Q: What does rVV10+SOC give for 2H-tantalum(IV) sulfide?
A: The density of states within about 0.4 eV of the Fermi level is 0.636 states/eV per atom.

Task: estimate the HISS result for barium titanium oxide (001) [P2_1/m] (12.6 Å thick layer).
Answer: ionization potential 6.76 eV

Q: What does rev-vdW-DF2 give for a Vac_Ag× center in Cu2AgPd3 [P4/mmm] (24 atoms per supercell) (remark: doubtful)?
A: The density of states within about 0.4 eV of the Fermi level is 1.208 states/eV per atom.

Task: estimate the DFT-PBEsol result for Mo8WTa2 [C2/m].
Answer: bulk modulus 271 GPa

Q: What does DFT-HSE06 give for a neutral Pd vacancy (next to 8 Pd and 4 Ti) in ScTiPd6 [P4/mmm] (32-atom cell, from the pure elements) (remark: doubtful: it includes the strain energy of another functional's geometry)?
A: The formation energy is 2.16 eV.

Q: What does DFT-HSE06 give for an Al_Si center (site 2 of 3) in Pt3VLa2Si4 [P-4m2] (on 1 of 16 sublattice sites)?
A: The substitution energy is -0.21 eV.

Task: estimate the PBEsol+DMFT result for Cu2Ag3Co [C2/m].
Answer: largest lasting moment of a d shell in the paramagnet 1.474 μB, largest instantaneous moment of a d shell 1.775 μB and mass enhancement of the quasiparticles 5.229

Task: estimate the DFT-HSE06 result for BaNi2Si [R-3m].
Answer: calculated band gap 0.00 eV

Task: estimate the DFT-PBEsol result for a Bi_i× center in BiIn2Pd8 [P4/mmm] (33-atom host supercell, chemical potentials taken from the elemental phases).
Answer: formation energy 1.15 eV

Task: estimate the DFT-PBEsol result for ordered Hf0.75Zr0.25TiGe [Amm2].
Answer: density of states within about 0.4 eV of the Fermi level 0.869 states/eV per atom and energy of mixing from HfTiGe and ZrTiGe in the I4/mmm structure 0.410 meV/atom

Q: What does r²SCAN+D3(BJ) give for a Va_S× center (site 2 of 5) in VMo3S5Se3 [P3m1] (36 atoms per supercell)?
A: The density of states within about 0.4 eV of the Fermi level is 0.167 states/eV per atom, the spin polarisation near the Fermi level is -30.31 %, the net spin moment of the cell is 2.855 μB and the largest spin moment on one atom is 0.954 μB.

Task: estimate the DFT (LDA) result for a Bi_Si center (site 1 of 2) in B3Si [Imma] (on 1 of 16 sublattice sites).
Answer: calculated widest gap near the Fermi level 1.217 eV and calculated gap between filled and empty levels 0.000 eV
As measured, undoped B3Si (Imma) has a band gap of 2.0 eV (diffuse reflectance).

Task: estimate the PET-OMat-S (machine-learned potential) result for a Cd_Pd center in Sn2Pd4Ca [I4/mcm] (on 1 of 16 sublattice sites).
Answer: substitution energy 0.67 eV

Q: What does r²SCAN+rVV10 give for a neutral Mo vacancy (site 2 of 4) in Mo7Ag [C2/m] (32-atom cell, Ag-rich)?
A: The formation energy is 2.60 eV.

Q: What does DFT-r2SCAN give for MnAgBr3 (010) [C2/m] (12.2 Å thick layer)?
A: The calculated band gap is 2.71 eV.

Q: What does PBEsol+DMFT give for CrZnLa2O6 [R-3]?
A: The largest lasting moment of a d shell in the paramagnet is 1.959 μB and the largest instantaneous moment of a d shell is 2.299 μB.